With r2SCAN meta-GGA, we obtain for Ru_Rh in Mg2RhAl3 (space group No. 166) (1/4 substitution) a lattice constant a of 5.274 Å, a lattice constant c of 12.43 Å, a mean distance from the doped site to its 6 nearest neighbours of 2.566 Å and a change in volume per atom of -0.057 %.
Calculations on SnSTe (space group No. 74) with GGA-PBEsol yield a lattice constant a of 7.359 Å, a lattice constant b of 8.387 Å, a lattice constant c of 10.67 Å, a density of 5.616 g/cm³, a mean distance to the nearest neighbour of 2.715 Å and a shortest distance between two atoms of 2.586 Å.
With r2SCAN meta-GGA, we obtain for Ca_Mg in MgV2O4 (space group No. 141) (1/4 substitution) (remark: not the ground state) a lattice constant a of 6.014 Å, a lattice constant c of 8.424 Å, a mean distance from the doped site to its 4 nearest neighbours of 2.156 Å and a change in volume per atom of 3.138 %.
Calculations on ordered WS1.5Se0.5 (space group No. 160) with r2SCAN+D3(BJ) yield a lattice constant a of 3.202 Å, a lattice constant c of 37.67 Å, a density of 8.084 g/cm³, a mean distance to the nearest neighbour of 2.427 Å and a mean distance from Se to its 3 nearest neighbours of 2.519 Å.
With r2SCAN meta-GGA, we obtain for HfSnS3Se (space group No. 44) a lattice constant a of 7.352 Å, a lattice constant b of 7.502 Å and a lattice constant c of 10.67 Å.
With GGA-PBEsol, we obtain for Ni_Al in MnAl (space group No. 221) (1/16 substitution) a lattice constant a of 2.909 Å, a mean distance from the doped site to its 8 nearest neighbours of 2.499 Å and a change in volume per atom of -0.425 %.
Calculations on a free-standing 2D crystal of Ni5AsTe2 with r2SCAN meta-GGA (remark: doubtful: the cell's symmetry or starting geometry may have kept it from a lower structure) yield a lattice constant a of 3.727 Å and a height between the outermost atoms of 6.526 Å.
With r2SCAN meta-GGA, we obtain for a vanadium-for-molybdenum substitution in MoCoGa (space group No. 216) (1/8 substitution) a lattice constant a of 5.572 Å, a mean distance from the doped site to its 4 nearest neighbours of 2.415 Å and a change in volume per atom of -0.526 %.
With GGA-PBEsol, we obtain for Zn_Cr (4-fold site) in CuCr5Se8 (space group No. 119) (1/10 substitution) a lattice constant a of 7.301 Å, a lattice constant c of 10.30 Å, a mean distance from the doped site to its 4 nearest neighbours of 2.418 Å and a change in volume per atom of -0.147 %.
With HSE06 hybrid DFT, we obtain for LuCuO3 (space group Pnma) a lattice constant a of 6.233 Å, a lattice constant b of 6.821 Å, a lattice constant c of 5.167 Å, a density of 8.663 g/cm³, a mean distance to the nearest neighbour of 1.906 Å and a shortest distance between two atoms of 1.808 Å.
Calculations on Pb substituting for Sn in Ti2SnN (space group P63/mmc) (1 in 8) with r2SCAN meta-GGA yield a lattice constant a of 3.167 Å, a lattice constant c of 13.42 Å, a mean distance from the doped site to its 12 nearest neighbours of 3.069 Å and a change in volume per atom of 0.716 %.
Calculations on BaAs2P (space group No. 12) with HSE06 hybrid DFT yield a lattice constant a of 11.86 Å, a lattice constant b of 7.987 Å, a lattice constant c of 4.965 Å, a density of 4.896 g/cm³, a mean distance to the nearest neighbour of 2.531 Å and a β of the conventional cell of 113.3 °.
Calculations on Au substituting for Mo in Mo3Ir (space group Pm-3n) (1 in 24) with r2SCAN meta-GGA yield a lattice constant a of 4.975 Å, a mean distance from the doped site to its 14 nearest neighbours of 2.891 Å and a change in volume per atom of 0.452 %.
Calculations on Ga8Te4SeS3 (space group Pm) with r2SCAN+D3(BJ) yield a lattice constant a of 6.655 Å, a lattice constant b of 3.862 Å and a lattice constant c of 16.50 Å.
With r2SCAN+D3(BJ), we obtain for Br_Se (site 2 of 5) in Pt5SSe5Te4 (space group No. 156) (1/15 substitution) a lattice constant a of 3.853 Å, a lattice constant c of 25.98 Å, a mean distance from the doped site to its 3 nearest neighbours of 2.695 Å and a change in volume per atom of 0.775 %.
Calculations on In substituting for Mg in MgZrCo4 (space group F-43m) (1 in 4) with r2SCAN meta-GGA yield a lattice constant a of 6.887 Å, a mean distance from the doped site to its 16 nearest neighbours of 2.907 Å and a change in volume per atom of 0.743 %.
With r2SCAN meta-GGA, we obtain for Ti_Ta (site 2 of 2) in ZrTa4C5 (space group No. 139) (1/20 substitution) a lattice constant a of 3.186 Å, a lattice constant c of 22.49 Å, a mean distance from the doped site to its 6 nearest neighbours of 2.233 Å and a change in volume per atom of -0.245 %.
Calculations on β-ZnB4O7 with r2SCAN meta-GGA yield a lattice constant a of 10.83 Å, a lattice constant b of 6.487 Å and a lattice constant c of 5.173 Å. In experiments on it, a = 10.85, b = 6.489, c = 5.173 Å (on the paper's own axes).
Calculations on Pt_Ni in Ti2Ni2Zn3 (space group No. 166) (1/8 substitution) with r2SCAN meta-GGA yield a lattice constant a of 4.252 Å, a lattice constant c of 18.83 Å, a mean distance from the doped site to its 11 nearest neighbours of 2.683 Å and a change in volume per atom of 2.087 %.
With r2SCAN meta-GGA, we obtain for Fe_Ru in BaRuO3 (space group No. 186) (16.7% Fe-doped) a lattice constant a of 5.741 Å and a lattice constant c of 5.004 Å.
Calculations on Au_Hg (next to 1 Se and 3 Te) in Cd4Hg2Se3Te3 (space group No. 156) (1/6 substitution) with r2SCAN meta-GGA yield a lattice constant a of 4.469 Å, a lattice constant c of 22.00 Å, a mean distance from the doped site to its 4 nearest neighbours of 2.670 Å and a change in volume per atom of -1.084 %.
With r2SCAN meta-GGA, we obtain for NbAu4 (space group No. 139) a lattice constant a of 2.920 Å, a lattice constant c of 20.54 Å, a density of 16.70 g/cm³, a mean distance to the nearest neighbour of 2.888 Å and a shortest distance between two atoms of 2.867 Å.
Calculations on BaMg7Al5 (space group No. 8) with r2SCAN meta-GGA yield a lattice constant a of 11.50 Å, a lattice constant b of 9.918 Å and a lattice constant c of 5.694 Å.
With r2SCAN meta-GGA, we obtain for Ba3In2O4S2 (space group I4/mmm) a lattice constant a of 4.322 Å and a lattice constant c of 23.71 Å.